AuBiNb$_2$O$_6$ (No. 25), biaxial ε$_∥$ = -4.5%, (100) plane | GGA-PBEsol | lattice constant a: 3.797 Å | lattice constant b: 7.258 Å | lattice constant c: 4.442 Å | density: 9.330 g/cm³ | mean distance to the nearest neighbour: 2.040 Å | shortest distance from Au to its first shell of neighbours: 2.671 Å
hexagonal Laves phase ScFe$_2$, spin-unpolarized | GGA-PBEsol | lattice constant a: 4.734 Å | density: 6.739 g/cm³ | mean distance to the nearest neighbour: 2.486 Å; vs expt.: ScFe2 (P63/mmc): a = 4.954, c = 8.104 Å (powder, energy-dispersive XRD at zero pressure)
MoSeTe, isolated sheet | DFT-LDA (remark: doubtful) | electron affinity: 4.3 eV
Si3GeO8 (P1) | PBE0@PBE | theoretical smallest direct gap: 7.803 eV